| compound | symmetry | case | functional | volume [Å³ per atom] | experiment |
|---|---|---|---|---|---|
| Rb3CuI2 | Immm | +0.5% biaxial strain in the (001) plane | r2SCAN+D3(BJ)-ATM | 47.8 | - |
| Sr4SbPBr2 | I-4m2 | at 1 GPa | r²SCAN | 33.1 | - |
| ScMnGe | P-62m | - | HSE12s | 18.6 | - |
| barium aluminum niobate | Fm-3m | +3% uniaxial strain along [111] | PBEsol | 12.7 | - |
| Hf2Nb7 | C2/m | - | r²SCAN | 18.9 | - |
| titanium orthosilicate | Cmmm | at 10 GPa | vdW-DF3-opt1 | 8.8 | - |
| Sc3VO4Br4 | Fmm2 | - | CHGNet 0.3.0+D3(BJ) (machine-learned potential) | 20.2 | - |
| cupric oxide | P4_2/mmc | - | LDA | 10.3 | CuO (C2/c): volume = 10.13 Å³/atom (diffraction) |
| Na2LaO6I | R-3 | -2% biaxial strain in the (11-20) plane | MACE-MPA-0 (machine-learned potential) | 13.8 | - |
| In6NP4As | R3 | -2% biaxial strain in the (0001) plane | PBEsol | 23.1 | - |
| MgZn2S2Te | Imm2 | -0.8% uniaxial strain along [100] | PET-OMAD-S (machine-learned potential) | 23.1 | - |
| TiAlCo2 | P4/mmm | - | r²SCAN | 12.3 | - |
| Ba3SrGa4Si4 | P-6m2 | - | PET-OMAD-S (machine-learned potential) | 25.2 | - |
| HfVSi2O7 | C2 | - | PET-OMat-S (machine-learned potential) | 12.0 | - |
| Hg3CdS4 | P-43m | - | MS1 | 26.1 | - |
| Pt4GaAl3 | P4/mmm | - | r²SCAN | 14.5 | - |